Simulation summary

crystal & symmetry & case & method & remark & result & expt. \\
\hline
InBiTa2O8 & P-1 & - & MACE-MPA-0 (machine-learned potential) & without LO-TO splitting & highest zone-center phonon 831 cm-1 & - \\
Be1 O1 & F-43m & -1.5% isotropic strain within the (001) plane & Tersoff (force field) & - & volume 7.3 Å³/atom & unstrained Be1 O1 (P63mc): volume = 6.90 Å³/atom (diffraction) \\
Ag2 Ba2 S2 Se1 & C2/m & - & hybrid DFT (HSE06) & - & lowest optical phonon at the zone centre (negative if imaginary) 43.29 cm⁻¹ & - \\
CsRbCa2As2 & P4mm & on the lattice of CsRbCa2P2 & hybrid DFT (HSE06) & - & calculated smallest direct gap 2.499 eV & - \\
In4 S2 Se1 Te1 & R3m & - & RS-DDH & - & calculated band gap 0.98 eV & - \\
Al2 Au2 Cu1 Ti2 Zn1 & P-4m2 & lattice parameters set to Sc$_2$Au$_2$CuZnAl$_2$ values & hybrid DFT (HSE06) & - & density of states within about 0.2 eV of the Fermi level 0.401 states/eV per atom & - \\
GeSi3 & R3m & - & PBE0 & - & calculated smallest direct gap 2.521 eV & - \\
Ag2 Mg1 Si2 Sr1 & P-3m1 & - & DFT-PBEsol & - & resistivity at 300 K 19.7 μΩ cm & - \\